MACE-MPA-0 (machine-learned potential) gives CuAlC₂O₆ [R3̄] a volume of 9.7 Å3/atom.
PBEsol predicts that FeNiB [Ima2] (+1.2% biaxial strain in the (001) plane) has a longest center-to-vertex distance in the Fe coordination polyhedron of 2.730 Å and a strain component in the direction normal to (001) of -1.102 %.
Measurements on Cr2O3 (R-3c) find a band gap of 3.5 eV (eskolaite). HSE06 gives Cr₂O₃ [R3̄c] a calculated VBM–CBM gap of 4.48 eV.
r2SCAN gives La₂O₂Se [P3̄m1] a calculated minimum vertical band gap of 2.915 eV.
PBEsol gives a two-dimensional structure of Ge₂SbScSe₅ an electron effective mass m* of 0.30 m_e.
MACE-MPA-0 (machine-learned potential) predicts that Hg₃SiO₅ [P4/nmm] (remark: without LO-TO splitting) has a highest Γ-point phonon frequency of 839 cm⁻¹.
HSE06 gives MnSiO4 [Cmmm] (remark: not the ground state) a maximum atom-resolved spin moment of 2.904 μ_B.
LAK predicts that TiMoN [Imma] (+1% uniaxial strain parallel to [010]) has a N(E) within ~0.2 eV of EF of 0.555 states/eV per atom.
optB88-vdW predicts that ScNbSe₄ [P6̄m2] has a N(E) within ~0.2 eV of EF of 1.138 states/eV per atom.
In the lab, ZnS (R3m) shows a volume of 19.85 Å³/atom (15-layer polytype, diffraction). PET-MAD-S 1.6 (machine-learned potential) predicts that 15R-ZnS has a volume of 19.6 Å3/atom.
PBE predicts that NaLiSb2Se4 [Pmm2] (+2% uniaxial strain along [001]) has a volume of 25.8 Å3/atom.
PBEsol predicts that Ba₂SrTi₃O₉ [Pmm2] (shear strain of +4.5% between the [100] and [001] directions) (remark: doubtful: the cells may differ in a second way, such as a distortion that only some of them made, so their differences needn't come from the stated change) has a calculated minimum vertical band gap of 2.558 eV.
PET-OMat-S (machine-learned potential) predicts that Hf₆TaB₇ [C2/m] (remark: without LO-TO splitting) has a highest Γ-point phonon frequency of 570 cm⁻¹.
PET-MAD-S 1.6 (machine-learned potential) gives Hf₃CN₂ [C2/m] (remark: without LO-TO splitting) a highest Γ-point phonon frequency of 612 cm⁻¹.
RPBE gives MgSnZn₂O₄ [Pm] a volume of 14.5 Å3/atom.
PBEsol gives Ca₄BiAs [I4mm] (1 GPa) a ΔV/V of -2.554 %.